DFT results

Crystal & Space group & experimental value & Theory & Remark & E_form [eV per atom] \\
\hline
Y-Ag-Al compound YAgAl & Imm2 & - & DFT-PBEsol & - & -0.5 \\
Ti-Ir-In compound TiIr4In3 & I4/mmm & - & MACE-MPA-0 (machine-learned potential) & - & -0.3 \\
silver technetium fluoride (Ag2TcF6) & P-3m1 & - & DFT-r2SCAN & - & -1.7 \\
ordered Hg0.5Zn0.5S0.5Se0.5 & R3m & - & DFT-PBEsol & - & -0.4 \\
CdAsP & C2 & - & PET-OMat-S (machine-learned potential) & - & -0.1 \\
magnesium aluminum manganese sulfide (Mg2Al2MnS6) & C2/m & - & DFT-r2SCAN & - & -1.3 \\
MnFe3P4 & Pmm2 & - & DFT-HSE06 & doubtful: it includes the strain energy of another functional's geometry & 0.6 \\
Sr-Hg-Ga compound SrHg2Ga2 & P4/nmm & - & revTPSS & doubtful: it includes the strain energy of another functional's geometry & -0.4 \\
Pd-In compound Pd2In & C2/m & Pd2In (Pnma): formation enthalpy -181.2 kJ/mol (powder, 320 K, liquid-tin solution calorimetry) & DFT-PBEsol & - & -0.5 \\
MgCdZnSnS4 & I-4 & - & DFT-PBEsol & - & -0.7 \\
CdBe2HgS4 & I-42m & - & DFT (LDA) & doubtful: it includes the strain energy of another functional's geometry & -0.8 \\
HfSi5CGe5 & P3m1 & - & DFT-r2SCAN & - & 0.3 \\
NbMo3S2Se6 & P3m1 & - & MACE-MPA-0 (machine-learned potential) & doubtful: it includes the strain energy of another functional's geometry & -0.7 \\
yttrium zirconium nitride (Y4ZrN5) & I4/m & - & DFT-r2SCAN & - & -2.0 \\
Sc-Au-Ag compound Sc2AuAg & Pmma & - & DFT-PBEsol & - & -0.4 \\
Mo-Pt-Co compound Mo2PtCo5 & Amm2 & - & mBEEF & - & 0.0 \\
CsCl-type yttrium antimonide & Pm-3m & YSb (Fm-3m): formation enthalpy -249.3 kJ/mol (powder, high-temperature direct synthesis calorimetry) & DFT-r2SCAN & - & -1.0 \\
palladium cobalt platinum germanide (PdCo2PtGe2) & P3m1 & - & DFT-r2SCAN & - & -0.1 \\
Nb2MoS2Se4 & P3m1 & - & PET-OMat-S (machine-learned potential) & doubtful: it includes the strain energy of another functional's geometry & -0.8 \\
Li2HgSnS2Te2 & Fmm2 & - & PBEsol+D3(BJ) & - & -0.6 \\
sodium cadmium chloride (Na2CdCl4) & C2/m & - & PBEsol+D3(BJ) & - & -1.8 \\
BaRu2Ga5 & Immm & - & DFT-PBEsol & - & -0.3 \\
CdHg2Zn2S5 & R3m & - & DFT-HSE06 & - & -0.6 \\
zinc lead mercury sulfide (Zn3PbHg2S6) & P1 & - & MACE-MPA-0 (machine-learned potential) & - & -0.5 \\
ordered In0.25Al0.75Sb0.75As0.25 & P3m1 & - & DFT-PBEsol & - & -0.1 \\
zirconium tantalum carbide (ZrTaC2) & P-3m1 & - & DFT-PBEsol & - & -0.8 \\
lanthanum osmium rhodium silicide (La2OsRhSi4) & Amm2 & - & vdW-DF-C09 & doubtful: it includes the strain energy of another functional's geometry & -0.8 \\
strontium scandium oxide (Sr3Sc2O7) & I4/mmm & - & LAK & - & -3.1 \\
titanium molybdenum silicide (Ti3MoSi2) & Fmm2 & - & PET-MAD-S 1.6 (machine-learned potential) & - & -0.7 \\
Ru-Ni-Cu-Al compound RuNiCuAl & P4mm & - & rev-vdW-DF2 & doubtful: it includes the strain energy of another functional's geometry & -0.1 \\
Hf4C3Se & Cmmm & - & DFT-PBEsol & - & -0.9 \\
MoNi5Si6 & P4mm & - & DFT-r2SCAN & - & -0.4 \\